Simulation summary

When Bi substituting for Si in SiS2 (space group P21/c) (1 in 12) is calculated with PBEsol+D3(BJ), the calculated maximum bandgap in the neighbourhood of the Fermi energy is 2.152 eV and the calculated energy of the lowest unoccupied state relative to the highest occupied state is 0.198 eV. We ran HSE06 hybrid DFT on Sn replacing Ca in scheelite-type CaWO4 (with 25% tin) and found that its calculated maximum bandgap in the neighbourhood of the Fermi energy is 4.076 eV and its calculated energy of the lowest unoccupied state relative to the highest occupied state is 4.076 eV. We ran HISS+SOC on RuAl2 (space group I4/mmm, #139) and found that its calculated maximum bandgap in the neighbourhood of the Fermi energy is 0.727 eV and its calculated energy of the lowest unoccupied state relative to the highest occupied state is 0.727 eV. Experiment gives RuAl2 (Fddd) a band gap of 0.3 eV (polycrystal, 95% dense, Arrhenius fit of resistivity above 500 K). When Ga11GeSe6S6 (space group P3) (far pair) is calculated with GW (G0W0 from r2SCAN), the calculated maximum bandgap in the neighbourhood of the Fermi energy is 1.202 eV and the calculated energy of the lowest unoccupied state relative to the highest occupied state is 1.202 eV. When Sr3Al2MoO9 (space group P-3m1, #164) is calculated with DFT (PBEsol), the calculated maximum bandgap in the neighbourhood of the Fermi energy is 1.392 eV and the calculated energy of the lowest unoccupied state relative to the highest occupied state is 1.392 eV. When As replacing S (next to 2 Al) in AcAlS3 (space group C2/m, #12) (1 out of 18) is calculated with HSE06 hybrid DFT (remark: doubtful), the calculated maximum bandgap in the neighbourhood of the Fermi energy is 1.263 eV. We ran B3LYP on a neutral Cd interstitial in Mg2Cd2Se3Te (space group Cm) (32-atom cell) (remark: doubtful) and found that its calculated maximum bandgap in the neighbourhood of the Fermi energy is 1.329 eV. When Pb replacing Na in K3NaCu2As2 (space group Pm, #6) (1 out of 4) is calculated with r2SCAN meta-GGA, the calculated maximum bandgap in the neighbourhood of the Fermi energy is 0.557 eV and the calculated energy of the lowest unoccupied state relative to the highest occupied state is 0.000 eV. We ran DFT-LDA on Ba substituting for Rb in RbNbOBr4 (space group C2) (1 in 4) and found that its calculated maximum bandgap in the neighbourhood of the Fermi energy is 1.508 eV and its calculated energy of the lowest unoccupied state relative to the highest occupied state is 0.000 eV. We ran DFT (PBEsol) on Bi substituting for S in Ga2S2Te (space group I41md) (1 in 16) and found that its calculated maximum bandgap in the neighbourhood of the Fermi energy is 1.101 eV and its calculated energy of the lowest unoccupied state relative to the highest occupied state is 0.126 eV. When In replacing Al in CaAl2Se4 (space group Cccm, #66) (1 out of 12) is calculated with r2SCAN+D4, the calculated maximum bandgap in the neighbourhood of the Fermi energy is 3.108 eV and the calculated energy of the lowest unoccupied state relative to the highest occupied state is 3.108 eV. When the neutral Al self-interstitial in Al2Se3 (space group P3m1, #156) (45-atom supercell) is calculated with PBEsol+D3, the calculated maximum bandgap in the neighbourhood of the Fermi energy is 0.810 eV and the calculated energy of the lowest unoccupied state relative to the highest occupied state is 0.000 eV. Experiment gives undoped Al2Se3 (α) a band gap of 3.1 eV. We ran HSE06 hybrid DFT on Li replacing Mg (site 2 of 2) in Mg2SnZnO4 (space group Pm, #6) (with 6.25% lithium) and found that its calculated maximum bandgap in the neighbourhood of the Fermi energy is 1.821 eV and its calculated energy of the lowest unoccupied state relative to the highest occupied state is 0.000 eV. When Be replacing N in CN (space group Pnnm, #58) (with 12.5% beryllium) is calculated with HSE06 hybrid DFT, the calculated maximum bandgap in the neighbourhood of the Fermi energy is 3.129 eV and the calculated energy of the lowest unoccupied state relative to the highest occupied state is 0.000 eV. We ran HISS on K2SO3 (space group P-3m1, #164) and found that its calculated maximum bandgap in the neighbourhood of the Fermi energy is 7.062 eV and its calculated energy of the lowest unoccupied state relative to the highest occupied state is 7.062 eV. We ran evGW@r2SCAN on melilite-type Sr2MgSi2O7 and found that its calculated maximum bandgap in the neighbourhood of the Fermi energy is 7.811 eV and its calculated energy of the lowest unoccupied state relative to the highest occupied state is 7.811 eV. Measurements on it find an optical gap of 7.0 eV (roughly, between 10 K and room temperature, from the excitation spectra of Eu²⁺). We ran DFT-LDA on a neutral vacant In site (site 1 of 2) in KScIn2Br6 (space group R3, #146) (30-atom supercell) and found that its calculated maximum bandgap in the neighbourhood of the Fermi energy is 2.004 eV and its calculated energy of the lowest unoccupied state relative to the highest occupied state is 0.000 eV. We ran LC-ωPBE on hexagonal-diamond Ge (space group P6_3/mmc, #194) (remark: doubtful) and found that its calculated maximum bandgap in the neighbourhood of the Fermi energy is 4.397 eV and its calculated energy of the lowest unoccupied state relative to the highest occupied state is 4.397 eV. When Te substituting for Cu in Cu2CdSiSe4 (space group Pmn21) (1 in 8) is calculated with HSE06 hybrid DFT, the calculated maximum bandgap in the neighbourhood of the Fermi energy is 0.882 eV, the calculated energy of the lowest unoccupied state relative to the highest occupied state is 0.882 eV, the total magnetization of the cell is 1 Bohr magnetons and the maximum atom-resolved spin moment is 0.318 Bohr magnetons. We ran B1WC on B substituting for Ge in Ba2GeP2 (space group P21/c) (1 in 8) (remark: doubtful) and found that its calculated maximum bandgap in the neighbourhood of the Fermi energy is 0.654 eV and its calculated energy of the lowest unoccupied state relative to the highest occupied state is 0.654 eV. When In2S3 (space group R-3c, #167) is calculated with GW (G0W0 from r2SCAN), the calculated maximum bandgap in the neighbourhood of the Fermi energy is 1.364 eV and the calculated energy of the lowest unoccupied state relative to the highest occupied state is 1.364 eV. Experimentally, In2S3 (I41/amd) has a band gap of 1.96 eV. When Fe replacing In (site 5 of 6) in In8P5As3 (space group Cm, #8) (1 out of 16) is calculated with DD-r2SCANH (remark: doubtful: the k-points may have missed a band edge, or a crossing of bands), the calculated maximum bandgap in the neighbourhood of the Fermi energy is 0.906 eV and the calculated energy of the lowest unoccupied state relative to the highest occupied state is 0.906 eV. When HfSi2O6 (space group C2/c, #15) is calculated with optB88-vdW, the calculated maximum bandgap in the neighbourhood of the Fermi energy is 5.624 eV and the calculated energy of the lowest unoccupied state relative to the highest occupied state is 5.624 eV. When Te replacing S in Mg3S2Se (space group Immm, #71) (1 out of 18) is calculated with RS-DDH, the calculated maximum bandgap in the neighbourhood of the Fermi energy is 3.309 eV and the calculated energy of the lowest unoccupied state relative to the highest occupied state is 3.309 eV. We ran DFT (PBEsol) on P replacing O (2-fold site) in SrV3O7 (space group Pmmn, #59) (1 out of 28) and found that its calculated maximum bandgap in the neighbourhood of the Fermi energy is 0.241 eV and its calculated energy of the lowest unoccupied state relative to the highest occupied state is 0.241 eV. We ran HSE06 hybrid DFT on As replacing Te (site 5 of 6) in MgZn5Te6 (space group P3m1, #156) (1 out of 18) (remark: doubtful) and found that its calculated maximum bandgap in the neighbourhood of the Fermi energy is 2.095 eV. We ran PBEsol+D3 on a neutral Hg antisite on the Te site (site 1 of 6) in Cd5HgTe6 (space group P1, #1) (24-atom supercell) and found that its calculated maximum bandgap in the neighbourhood of the Fermi energy is 0.520 eV and its calculated energy of the lowest unoccupied state relative to the highest occupied state is 0.389 eV. We ran HSE06 hybrid DFT on a neutral Te vacancy (site 6 of 8) in Sn2BiSb3Te8 (space group Cm) (42-atom cell) and found that its calculated maximum bandgap in the neighbourhood of the Fermi energy is 0.271 eV and its calculated energy of the lowest unoccupied state relative to the highest occupied state is 0.271 eV. When Pt replacing Li in Na2Li2RuO4 (space group C2/m, #12) (1 out of 6) is calculated with r2SCANh (remark: not the ground state; doubtful), the calculated maximum bandgap in the neighbourhood of the Fermi energy is 0.692 eV. We ran DD-RSH-CAM on H replacing O in anatase TiO2 (space group I4_1/amd, #141) (with 12.5% hydrogen) and found that its calculated maximum bandgap in the neighbourhood of the Fermi energy is 3.008 eV, its calculated energy of the lowest unoccupied state relative to the highest occupied state is 0.161 eV, its total magnetization of the cell is 1 Bohr magnetons and its maximum atom-resolved spin moment is 0.359 Bohr magnetons. When undoped TiO2 (anatase, I41/amd) is measured, the band gap is 3.2 eV (bulk value). When 2H-ScCuO2 (space group P63/mmc) is calculated with r2SCAN0, the calculated maximum bandgap in the neighbourhood of the Fermi energy is 4.597 eV and the calculated energy of the lowest unoccupied state relative to the highest occupied state is 4.597 eV. In the lab, ScCuO2 (phase not stated) shows a band gap of 3.5 eV. When a neutral Cd-on-Zn antisite in Mg3Cd3Zn2O8 (space group C2/m) (32-atom cell) is calculated with evGW0@r2SCAN, the calculated maximum bandgap in the neighbourhood of the Fermi energy is 2.688 eV and the calculated energy of the lowest unoccupied state relative to the highest occupied state is 2.688 eV.